compound  symmetry  case  method  remark  result  observed
W$_{2}$MoO$_{9}$  Cmmm, no. 65  uniaxial strain ε = +0.75% along [010]  vdW-DF2  doubtful: the gap is so narrow that the bands may be inverted  directional harmonic mean hole mass ⟨1/m$_{h}$*⟩⁻¹ 1.923 m₀  -
Ca$_{2}$Sc$_{2}$CAs$_{2}$  P-6m2, no. 187  -  DFT-PBEsol  -  ρ$_{calc}$ 3.473 g/cm3; mean nearest-neighbour distance 2.569 angstrom; unit-cell edge length a 3.960 angstrom; c-axis length 11.69 angstrom; average of the 4 shortest interatomic distances from the Ca site 2.780 angstrom  -
TaSiCSn  P3m1, no. 156  keeping the GeSiCSn lattice  DFT-PBE  -  density of states within about 0.2 eV of the Fermi energy 0.636 states/eV per atom  -
Cd$_{2}$Bi$_{2}$S$_{4}$IBr  Cm, no. 8  -  HSE06@PBE  -  calculated VBM–CBM gap 2.5 eV  -
YbMn$_{2}$SbBi  P3m1, no. 156  -  MACE-MPA-0 (machine-learned potential)  -  C$_{44}$ 19.88 GPa  -
MoSe2  -  sheet  AM05  -  E$_{f}$ -0.7 eV atom⁻¹  -
TaVO$_{5}$  Pm, no. 6  -  DFT-PBE  -  calculated minimum vertical band gap 1.526 eV  -
α-tungsten  -  -  DFT-PBEsol  -  C$_{44}$ 153.1 GPa; Poisson's ratio (Voigt–Reuss–Hill average) 0.291; aggregate compressional wave velocity V$_{P}$ 5.249 km/s; polycrystalline shear wave velocity 2.849 km/s; Debye temperature from elastic wave velocities 378.0 K  C44 160.72 GPa (bcc, single crystal, 300 K), Poisson's ratio 0.28 (polycrystal, 295 K), longitudinal speed of sound 5.174 km/s, transverse speed of sound 2890 m/s (298 K, annealed), Debye temperature 310 K (bcc, 298 K)
D022 niobium trialuminide  I4/mmm, no. 139  -  DFT (LDA)  doubtful: differences from other cells or methods may come from unequal k-meshes, smearings or other settings  lowest zone-centre optic mode frequency (negative when imaginary) 174.1 cm⁻¹  -
niobium(V) oxide  Pmm2, no. 25  -  revTPSS  doubtful: it includes the strain energy of another functional's geometry  E$_{f}$ -2.6 eV atom⁻¹  Nb2O5 (phase not stated): formation enthalpy -1903.3 kJ/mol
GeBiSbTe4  -  two-dimensional structure, uniaxially strained in-plane by +4%, normal to a shortest lattice vector, remaining dimensions unchanged  DFT-PBE  -  mean nearest-neighbour distance 3.025 angstrom; vertical height h between the lowest and highest atoms 10.79 angstrom; smallest first-neighbour distance of tellurium 2.998 angstrom; largest Te–ligand distance in the first coordination shell 3.281 angstrom  -
tetragonal CaTiO3  I4/mcm  -  DFT (r2SCAN)  doubtful: it includes the strain energy of another functional's geometry  E$_{f}$ -3.5 eV atom⁻¹  CaTiO3 (Pnma): formation enthalpy -1661 kJ/mol (298 K, Kubaschewski's thermochemical tables)
Mg3HgSe4  Pm  on the lattice of Cd3HgSe4  HSE06+D3(BJ)  -  calculated VBM–CBM gap 2.0 eV  -
PbSnSbF  Amm2, no. 38  -  DFT (LDA)  -  E$_{f}$ -0.7 eV atom⁻¹  -
strontium hafnate  P4/mbm, no. 127  -  WC  -  calculated minimum vertical band gap 3.804 eV  SrHfO3 (Pnma): band gap 6.1 eV (film, spectroscopic ellipsometry)
ordered Mg$_{0.5}$Zn$_{0.5}$F$_{2}$  Cmmm, no. 65  -  GW (G0W0 from PBE)  -  calculated minimum vertical band gap 8.850 eV  -
fluorite-type MgF2  Fm-3m  -  hybrid DFT (HSE06)  -  calculated minimum vertical band gap 9.306 eV  MgF2 (P42/mnm): band gap 12.2 eV
SnPtS$_{4}$  P2/m, no. 10  -  SevenNet-l3i5+D3(BJ) (machine-learned potential)  -  volume 20 Å^3/atom  -
TlScSe$_{2}$  R-3m, no. 166  -  PET-OMAD-S (machine-learned potential)  -  volume 25 Å^3/atom  -
Mg$_{2}$ZrTiO$_{6}$  P4mm, no. 99  -  hybrid DFT (HSE06)  -  calculated VBM–CBM gap 4.3 eV  -
thallium monosulfide  I4/mcm, no. 140  -  DFT (r2SCAN)  -  E$_{f}$ -0.2 eV atom⁻¹  -
MnCo$_{6}$Pt  P4/mmm, no. 123  +1.5% biaxial strain parallel to (100)  DFT (r2SCAN)  -  maximum local spin moment 3.315 Bohr magnetons  -
ordered Cd$_{0.5}$Hg$_{0.5}$Te  P-4m2, no. 115  external pressure of 1 GPa  DFT-PBEsol  -  unit-cell edge length a 4.570 angstrom; c-axis length 6.445 angstrom; ρ$_{calc}$ 7.010 g/cm3; mean nearest-neighbour distance 2.794 angstrom; smallest first-neighbour distance of mercury 2.800 angstrom; largest Hg–ligand distance in the first coordination shell 2.800 angstrom  -
YSc$_{2}$N$_{3}$  C2/m, no. 12  -  DFT-PBE  -  Hill-averaged shear modulus G$_{H}$ 136.5 GPa; polycrystalline Young's modulus (Hill) 327.4 GPa  -
YLi$_{3}$  Fm-3m, no. 225  -  PW91  -  lowest zone-centre optic mode frequency (negative when imaginary) 215.7 cm⁻¹  -
NbZrCrN3  I4mm  +0.5% biaxial strain in the (001) plane  PET-OMat-S (machine-learned potential)  -  volume 11 Å^3/atom  -
Ag$_{3}$In$_{3}$Bi$_{2}$  Pm, no. 6  -1% biaxial strain parallel to (001)  revPBE  -  density of states within about 0.2 eV of the Fermi energy 0.383 states/eV per atom  -
FeIr$_{3}$  Pm-3m, no. 221  -  DFT-PBE  not the ground state  magnetization M 0.8 Bohr magnetons per atom  -
Cs$_{2}$CoSe$_{2}$  Ibam, no. 72  +0.8% biaxial strain parallel to (100)  PET-OMat-S (machine-learned potential)  not the ground state  volume 36 Å^3/atom  -
AuCu$_{2}$Sn  Amm2, no. 38  +1% biaxial strain parallel to (001)  DFT-PBE  -  volume 17 Å^3/atom  -
thortveitite (Sc2Si2O7)  C2/m  +1% biaxial strain in the (001) plane  PET-OMAD-S (machine-learned potential)  -  E$_{strained}$ − E$_{unstrained}$ 1.556 meV/atom; average in-plane normal stress (+ tensile, − compressive) 2.162 GPa  -
ZnCdGaAl3O8  R3m  +1.5% biaxial strain in the (0001) plane  DFT (r2SCAN)  -  CBM effective mass 0.31 m₀  -